Calculations on BaFeIrO6 (P312) (P = 1.5 GPa) with CHGNet 0.3.0 (machine-learned potential) yield an elastic constant C44 of 20.25 GPa, a Poisson's ratio (Hill average) of 0.372, a longitudinal speed of sound in a polycrystal of 3.947 km/s, a transverse speed of sound in a polycrystal of 1.780 km/s and an elastic Debye temperature of 241.9 K. With GFN1-xTB (tight binding), we obtain for SiC (P21/m) (at 2.5 GPa) a volume of 11.1 Å³/atom. Experiment gives SiC (24-layer polytype, R3m) at ambient pressure a volume of 10.37 Å³/atom (diffraction). With r²SCAN, we obtain for Fe2NiSn (P4/mmm) (lattice parameters set to Ir2NiSn values) a density of states within about 0.2 eV of the Fermi level of 0.586 states/eV per atom, a mean Fermi velocity of 4.522 10⁵ m/s, a spin polarisation near the Fermi level of -40.87 % and a largest spin moment on one atom of 3.018 μB. With SCAN, we obtain for ScTiRuIn (P4mm) a formation energy of -0.65 eV/atom. Calculations on TaRu4Ge3 (I4/mmm) with PBEsol+DMFT yield a largest lasting moment of a d shell in the paramagnet of 0.122 μB, a largest instantaneous moment of a d shell of 1.464 μB and a mass enhancement of the quasiparticles of 1.167. With GGA-PBEsol, we obtain for Al2GeS (I-42d) (P = 2 GPa) an onset of strong absorption (10 per μm) of 2.022 eV, a reflectance at 589 nm of 40.02 %, a refractive index at 589 nm of 4.356, an extinction coefficient at 589 nm of 0.599, a refractive index at 193 nm of 1.539 and an extinction coefficient at 193 nm of 2.245. Calculations on CaY3In8 (R3m) with PET-OMAD-S (machine-learned potential) yield an elastic constant C44 of 32.85 GPa, a Poisson's ratio (Hill average) of 0.269, a longitudinal speed of sound in a polycrystal of 3.839 km/s, a transverse speed of sound in a polycrystal of 2.159 km/s and an elastic Debye temperature of 245.8 K. With GGA-PBEsol, we obtain for NpSbS (P4/nmm) a density of states within about 0.2 eV of the Fermi level of 2.136 states/eV per atom, a spin polarisation near the Fermi level of 86.67 %, a shear modulus (Hill average) of 55.80 GPa, a Young's modulus (Hill average) of 137.0 GPa, an elastic constant C11 of 156.5 GPa and an elastic constant C12 of 92.13 GPa. Calculations on SrPd4O8 (R-3m) with GGA-PBEsol yield a volume of 14.8 Å³/atom. With PET-MAD-S 1.6 (machine-learned potential), we obtain for BaYCu2Ga2 (P-3m1) a bulk modulus of 60 GPa. Calculations on BaBF5 (Pmn21) with HSE12 yield a theoretical band gap of 10.65 eV. Calculations on Cu2CdHfSe4 (Aem2) with SevenNet-0 (machine-learned potential) yield a shear modulus (Hill average) of 8.88 GPa, a Young's modulus (Hill average) of 24.96 GPa, a highest zone-centre vibration of the computed cell of 228.1 cm⁻¹, an energy relative to the I-42m order of 48.14 meV/atom, a Poisson's ratio (Hill average) of 0.406 and a longitudinal speed of sound in a polycrystal of 3.057 km/s. Calculations on Al2Te2S3 (C2/m) (lattice parameters set to Ga2Te2S3 values) with optB86b-vdW (remark: doubtful) yield an electron effective mass of 0.59 m_e. Calculations on BaTiAs2O8 (C2/m) with TASK yield a theoretical smallest direct gap of 3.597 eV. Calculations on ZrPtSSe3 (Pm) with MACE-MPA-0+D3(BJ) (machine-learned potential) yield a bulk modulus of 44 GPa. Calculations on Al2Ga2Sb3As (P3m1) with SCAN yield an onset of strong absorption (10 per μm) of 2.026 eV, a reflectance at 589 nm of 39.30 %, a refractive index at 589 nm of 4.285, an extinction coefficient at 589 nm of 0.553, a refractive index at 193 nm of 0.940 and an extinction coefficient at 193 nm of 2.420. With HSE06+D3(BJ), we obtain for TiMoS2Se2 (P3m1) (+3% axial strain along [11-20] at fixed cross-section) a density of states within about 0.2 eV of the Fermi level of 0.130 states/eV per atom, an energy relative to the unstrained cell of 9.413 meV/atom and a uniaxial stress, positive in tension of 5.289 GPa. With r²SCAN, we obtain for gallium(III) antimonide (F-43m) (lattice parameters set to InSb values) a shear modulus (Hill average) of 23.81 GPa, a Young's modulus (Hill average) of 48.32 GPa, an elastic constant C11 of 43.13 GPa, an elastic constant C12 of 3.32 GPa, an elastic constant C44 of 26.84 GPa and a longitudinal speed of sound in a polycrystal of 3.275 km/s. In the lab, unstrained GaSb (phase not stated) shows a shear modulus of 34.2 GPa (isotropic average). In the lab, unstrained GaSb (zincblende, F-43m) shows a Young's modulus of 88 GPa (isotropic polycrystal average). With SevenNet-l3i5 (machine-learned potential), we obtain for Ti2MoGe6 (C222) (biaxially strained by +1% in the (001) plane, cell otherwise fixed) an energy relative to the unstrained cell of 2.904 meV/atom and a mean in-plane stress, positive in tension of 2.842 GPa. With PET-MAD-S 1.6 (machine-learned potential), we obtain for KCd2Hg2P3 (R-3m) an elastic constant C44 of 15.83 GPa, a Poisson's ratio (Hill average) of 0.280, a longitudinal speed of sound in a polycrystal of 3.428 km/s, a transverse speed of sound in a polycrystal of 1.895 km/s and an elastic Debye temperature of 215.0 K. Calculations on Sr3Sb2O8 (R-3m) (+1% biaxial strain parallel to (0001)) with r²SCAN yield a strain normal to the (0001) plane of -0.599 %. Calculations on ordered Sn0.5Ge2.5N4 (F-43m) with rev-vdW-DF2 yield a theoretical smallest direct gap of 1.381 eV. With HSE06, we obtain for orthorhombic tridymite (silicon(IV) oxide) (C2221) (+1.6% biaxial strain parallel to (010)) a volume of 16.0 Å³/atom. Experimentally, unstrained SiO2 (C2221) has a volume of 15.08 Å³/atom (diffraction). With r²SCAN, we obtain for Y2NOCl (P3m1) an elastic constant C33 of 111.5 GPa, an elastic constant C44 of 35.16 GPa, a Poisson's ratio (Hill average) of 0.302, a longitudinal speed of sound in a polycrystal of 5.463 km/s, a transverse speed of sound in a polycrystal of 2.910 km/s and an elastic Debye temperature of 371.6 K.